First-principles data

When Al4SnSiS2 [I-4] is calculated with PBEsol, the volume is 23 Å³/atom.
We ran r2SCAN on La1 Mg2 O6 Ta1 [R-3] (at 10 GPa) and found that its volume is 12 Å³/atom.
We ran PBEsol on ordered In0.875Ga0.125P0.625Sb0.375 [R3m] and found that its volume is 28 Å³/atom.
We ran r²SCAN+D3(BJ)+SOC on Ag1 Ba2 Pt3 Sn4 [P-4m2] and found that its volume is 24 Å³/atom.
We ran r2SCAN on TiMo5 [Cmmm] and found that its volume is 16 Å³/atom.
We ran BEEF-vdW on Ni1 Ru2 Sn3 [Cmmm] and found that its volume is 19 Å³/atom.
We ran PBEsol on Ba4 Ni1 [Fdd2] (+2% biaxial strain in the (001) plane) and found that its volume is 49 Å³/atom.
We ran GFN1-xTB (tight binding) on In5CN4 [I4/m] and found that its volume is 14 Å³/atom.
When ordered LiBr0.5I0.5 [P4/mmm] is calculated with PET-OMat-S (machine-learned potential), the volume is 24 Å³/atom.
We ran LDA on full-Heusler FeCo2Ga (at 4.5 GPa) and found that its volume is 11 Å³/atom. Experiment gives FeCo2Ga (Fm-3m) at ambient pressure a volume of 11.80 Å³/atom (diffraction).
We ran r2SCAN on Ag5 Al3 [C2/m] and found that its volume is 16 Å³/atom.
We ran PET-OMat-S (machine-learned potential) on Au1 Bi2 Cs3 K2 [R-3m] and found that its volume is 45 Å³/atom.
We ran r2SCAN on ScCo2C [P6222] and found that its volume is 11 Å³/atom.
When Ni1 Rh1 Ru4 [P3m1] (at 5 GPa) is calculated with BEEF-vdW, the volume is 13 Å³/atom.
When Al2 Cr1 Mn1 [P4/mmm] is calculated with LDA, the volume is 12 Å³/atom.
We ran r²SCAN+rVV10 on Ca2 I6 Mn1 [P-31m] (at 1 GPa) and found that its volume is 36 Å³/atom.
When Co1 O1 Sc2 [R-3m] is calculated with HSE06, the volume is 13 Å³/atom.
When Ag4 Al1 Cu3 [I4/mmm] (+3.6% uniaxial strain along [001]) is calculated with PBEsol, the volume is 15 Å³/atom.
When F1 Gd1 O1 [Cmme] is calculated with PBEsol, the volume is 12 Å³/atom.
We ran PBEsol on GeSnTe2 [P4/mmm] and found that its volume is 28 Å³/atom.
We ran r2SCAN on Ba1 Nb5 O8 [P4/m] and found that its volume is 13 Å³/atom.
We ran r2SCAN on Cu1 O1 Sc3 [Cmcm] and found that its volume is 16 Å³/atom.
When Sn4HfZr3S12 [Pm] is calculated with PBEsol, the volume is 23 Å³/atom.
We ran PBEsol on Cu3 In2 Sn3 [R-3m] and found that its volume is 20 Å³/atom.
When Al3 As1 Sb2 [Cmcm] (-1.2% uniaxial strain along [001]) is calculated with r2SCAN, the volume is 22 Å³/atom.
We ran PBEsol on Na1 Sb1 Zn1 [P4/nmm] and found that its volume is 24 Å³/atom. As measured, it has a volume of 24.61 Å³/atom (diffraction).
When Mo1 Nb15 [Cmmm] is calculated with PBEsol, the volume is 17 Å³/atom.
We ran PBEsol on As1 La1 Pd6 [P4/mmm] and found that its volume is 16 Å³/atom.
We ran r2SCAN on Au2 Ga1 Te3 [Cc] and found that its volume is 30 Å³/atom.
When Al5 Co4 Ir1 [P4/mmm] is calculated with r2SCAN, the volume is 12 Å³/atom.
We ran SOGGA on Hf2 Pd12 Sc1 Ti1 [I4/mmm] (-1% uniaxial strain along [100]) and found that its volume is 15 Å³/atom.
We ran SevenNet-0+D3(BJ) (machine-learned potential) on Ga1 Lu1 O3 [P2/m] and found that its volume is 18 Å³/atom.